First-principles data

According to PBE, AlGaIn2O6 in #146 has a C13 of 85.59 GPa, a C33 of 230.8 GPa, a C44 of 67.79 GPa, a Poisson's ratio (Voigt–Reuss–Hill average) of 0.290, a longitudinal sound velocity v_l (polycrystalline) of 6.494 km s⁻¹ and a transverse sound velocity v_t of the polycrystalline aggregate of 3.530 km s⁻¹.
According to r2SCAN+rVV10, Ba2O6SnTi in #225 has a cell volume per atom of 13.3 A^3/atom.
At the LDA level, AlO4V2 in #141 (remark: doubtful) shows an electronic density of states near the Fermi level (within about 0.4 eV) of 0.414 states/eV per atom.
According to r2SCAN, Al5In3N8 in #6 (in the unit cell of Ga3Al5N8) has a minimum optical phonon frequency ω_min at the Γ point (imaginary modes negative) of 68.76 1/cm, an average high-frequency dielectric constant of 4.872 and a long-wavelength refractive index n_∞ averaged over polarisation directions of 2.207.
According to PBEsol, As3BiFe4Li4 in #99 (antiferromagnetic order between adjacent (100) planes) has an electronic density of states near the Fermi level (within about 0.4 eV) of 0.525 states/eV per atom, a highest spin magnetic moment among all atomic sites of 1.471 Bohr magnetons and an E − E_FM (reference started ferromagnetic) of -59.16 meV per Fe atom.
According to HSE06@PBE, LiBr in P63/mmc has a calculated band gap of 6.00 eV. Experimentally, LiBr (Fm-3m) has a band gap of 7.6 eV.
According to rev-vdW-DF2, GePbSSe in #6 (in the unit cell of SnGeSSe) has a calculated band gap of 0.51 eV.
At the revPBE level, CInNb2 MAX phase shows an electronic density of states near the Fermi level (within about 0.2 eV) of 0.459 states/eV per atom.
At the PW91 level, MoP4TaV2 in #187 shows an electronic density of states near the Fermi level (within about 0.4 eV) of 0.420 states/eV per atom.
According to PBEsol, Co2Si in #194 has an electronic density of states near the Fermi level (within about 0.2 eV) of 0.891 states/eV per atom.
At the PET-OMat-S (machine-learned potential) level, CNNb2 in #166 (under biaxial strain of -1.5% in the (10-10) plane) shows a cell volume per atom of 11.1 A^3/atom.
According to PBE, Ge4Ni3Pt in #146 has an electronic density of states near the Fermi level (within about 0.2 eV) of 0.396 states/eV per atom.
At the PBE0@PBE level, In3GaP4 in P-43m (-3.6% uniaxial strain along [110], other dimensions held) shows a calculated direct gap E_g,dir of 2.338 eV. When In0.75Ga0.25P (P63mc) is measured, the band gap is 1.6 eV (nanostructure, 10 K, photoluminescence assigned to band-to-band emission).
According to r2SCAN+rVV10, In4AlP5 in R3m (-2% uniaxial strain along [0001]) has an average electron effective mass of 0.11 m₀.
According to MACE-MPA-0 (machine-learned potential), MnFeCoNi5 in Pmm2 (+0.5% biaxial strain in the (001) plane) has a cell volume per atom of 11.4 A^3/atom.
At the PBEsol level, CuSc in Cmcm (remark: doubtful) shows a mean Fermi speed of 2.586 10⁵ m/s.